DFT results

Q: What does rev-vdW-DF2 give for tetragonal FeZnTe$_{2}$ in No. 115 (+3.6% (001) biaxial strain, out-of-plane dimension fixed)?
A: The largest spin moment on one atom is 2.815 μB, the energy relative to the unstrained cell is 10.35 meV/atom and the mean in-plane stress, positive in tension is 1.757 GPa.

Task: estimate the LDA result for cubic cuprous oxide in No. 224.
Answer: shear modulus (Hill average) 4.58 GPa, Young's modulus (Hill average) 13.60 GPa and elastic constant C44 3.29 GPa
Measurements on it find a shear modulus of 10.35 GPa (cuprite), a Young's modulus of 30.1 GPa and a C44 of 10.9 GPa (cubic).

Task: estimate the PBE result for alpha-quartz silica in No. 152 (+3% (11$\bar{2}$0) biaxial strain, out-of-plane dimension fixed).
Answer: energy relative to the unstrained cell 6.826 meV/atom and mean in-plane stress, positive in tension 3.123 GPa

Task: estimate the PET-OMat-S (machine-learned potential) result for orthorhombic ZrTiN in No. 31.
Answer: shear modulus (Hill average) 106.5 GPa, Young's modulus (Hill average) 266.5 GPa, Poisson's ratio (Hill average) 0.251, longitudinal speed of sound in a polycrystal 7.360 km/s, transverse speed of sound in a polycrystal 4.246 km/s and elastic Debye temperature 577.7 K

Task: estimate the r2SCAN result for tetragonal CoCu$_{3}$AgCd$_{3}$ in No. 99 (remark: not the ground state).
Answer: density of states within about 0.2 eV of the Fermi level 0.302 states/eV per atom, spin polarisation near the Fermi level -7.78 % and largest spin moment on one atom 1.909 μB

Task: estimate the PBE result for trigonal MgZnO$_{2}$ in No. 156 ((0001) in-plane biaxial strain of +1.2%).
Answer: calculated smallest direct gap 1.582 eV
In the lab, MgZnO2 (alloy, P63mc) shows a band gap of 4.5 eV (film).

Task: estimate the GFN1-xTB (tight binding) result for Sn3Ge3Si2 in P3m1 (remark: without LO-TO splitting).
Answer: highest zone-center phonon frequency 422 cm-1

Q: What does PBE give for monoclinic CdZnGe$_{2}$O$_{4}$ in No. 8?
A: The hole mass (harmonic mean over directions) is 0.775 m_e.

Q: What does PET-MAD-S 1.6 (machine-learned potential) give for Cd3PSb in Pmm2 (remark: without LO-TO splitting)?
A: The highest zone-center phonon frequency is 228 cm-1.

Task: estimate the PET-MAD-S 1.6 (machine-learned potential) result for rhombohedral SnPbSi$_{6}$ in No. 160 (lattice fixed to that of SnGeSi$_{6}$).
Answer: elastic constant C44 30.66 GPa, Poisson's ratio (Hill average) 0.335, longitudinal speed of sound in a polycrystal 5.552 km/s, transverse speed of sound in a polycrystal 2.764 km/s and elastic Debye temperature 329.1 K

Q: What does PBE give for trigonal GeZrTiO$_{6}$ in No. 156?
A: The hole mass (harmonic mean over directions) is 0.959 m_e.

Q: What does SCAN give for Li2MgMnPd4 in R-3m (-3.6% biaxial strain in the (0001) plane)?
A: The net magnetic moment is 0.57 μB/atom.

Q: What does PBEsol give for AuNiO2 in P-4m2?
A: The density of states within about 0.2 eV of the Fermi level is 0.644 states/eV per atom.

Task: estimate the rSCAN result for tetragonal BaSc$_{2}$ZrO$_{6}$ in No. 123 (lattice fixed to that of BaAl$_{2}$ZrO$_{6}$).
Answer: calculated smallest direct gap 1.568 eV

Task: estimate the PBE+D3(BJ) result for orthorhombic antimony trisulfide in No. 62 (uniaxial strain ∥ [010]: +1.5%).
Answer: volume 23.6 Å³/atom
In experiments on unstrained Sb2S3 (Pnma), the volume is 24.16 Å³/atom (diffraction).

Task: estimate the MACE-MPA-0 (machine-learned potential) result for tetragonal Au$_{2}$In$_{2}$SnSb in No. 115.
Answer: formation energy -0.16 eV/atom